First-principles data

hybrid DFT (HSE06) gives RuTmPO (P4/nmm, No. 129) (remark: 4f levels left out) a computed band gap of 0.00 eV.
hybrid DFT (HSE06) gives InBi₃Se₆ (P2₁/m, No. 11) a computed band gap of 1.19 eV. When Bi1.5In0.5Se3 (alloy, R-3m) is measured, the band gap is 0.6 eV (film, optical).
hybrid DFT (HSE06) predicts that Bi2O2Se (I4/mmm) has a computed band gap of 1.10 eV.
DFT (r2SCAN) gives Ti₃Pb₇O₂₀ (Cmmm, No. 65) a computed band gap of 0.93 eV.
hybrid DFT (HSE06) predicts that BiMgO3 (P21/c) has a computed band gap of 2.37 eV.
DD-r2SCANH gives AlSiCN (P3m1) a computed band gap of 5.04 eV.
DFT (r2SCAN) predicts that AuCuSiO₃ (Cm, No. 8) (no spin) has a computed band gap of 1.14 eV.
hybrid DFT (HSE06) gives AlGaCu₂O₄ (P-3m1, No. 164) a computed band gap of 2.87 eV. In the lab, CuAl0.5Ga0.5O2 (alloy, R-3m) shows a band gap of 2.84 eV (optical absorption).
hybrid DFT (HSE06) predicts that MnSc₂H₆ (Fm-3m, No. 225) has a computed band gap of 0.00 eV.
DFT (r2SCAN) predicts that Co₂FeTm₂ (Immm, No. 71) (remark: 4f levels left out) has a computed band gap of 0.00 eV.
hybrid DFT (HSE06) predicts that γ-germanium monotelluride (Pnma, No. 62) has a computed band gap of 0.58 eV. In the lab, GeTe (R3m) shows an optical gap of 0.8 eV (crystalline, approximate absorption edge, probably Burstein-shifted above the true gap).
hybrid DFT (HSE06) predicts that La2ZnO4 (Cmce) has a computed band gap of 3.28 eV.
hybrid DFT (HSE06) predicts that CaTe3O8 (C2/c) has a computed band gap of 3.65 eV.
DFT (r2SCAN) gives MgSbO₃ (R3, No. 146) (no spin) a computed band gap of 2.38 eV.
DFT (r2SCAN) gives chalcopyrite AIS (I-42d, No. 122) a computed band gap of 0.82 eV. Experiment gives it a band gap of 1.9 eV (chalcopyrite).
hybrid DFT (HSE06) gives ZnSr₂SbP (Cmc2₁, No. 36) a computed band gap of 0.67 eV.
hybrid DFT (HSE06) predicts that Si₂Se (Cmcm, No. 63) has a computed band gap of 0.56 eV.
DD-r2SCANH with spin-orbit coupling gives MgHgTe2 (P-4m2) a computed band gap of 1.37 eV.
r2SCAN+rVV10 predicts that Ba₂RbP₅O₁₅ (Pc, No. 7) has a computed band gap of 5.95 eV.
evGW0 predicts that rutile (titania) has a computed band gap of 3.75 eV. When it is measured, the band gap is 3.05 eV (rutile, 298 K).
hybrid DFT (HSE06) gives kappa-aluminum oxide a computed band gap of 7.00 eV. In the lab, Al2O3 (phase not stated) shows a band gap of 9.0 eV.
r2SCAN0 predicts that Sn₃Ba₂O₈ (C2/m, No. 12) has a computed band gap of 5.08 eV.
r2SCANh predicts that SnAlCuSe₄ (I-4, No. 82) has a computed band gap of 1.67 eV. In experiments on SnAlCuSe4 (tetragonal), the band gap is 1.9 eV.
hybrid DFT (HSE06) predicts that Ge₂S₃ (C2, No. 5) has a computed band gap of 2.75 eV.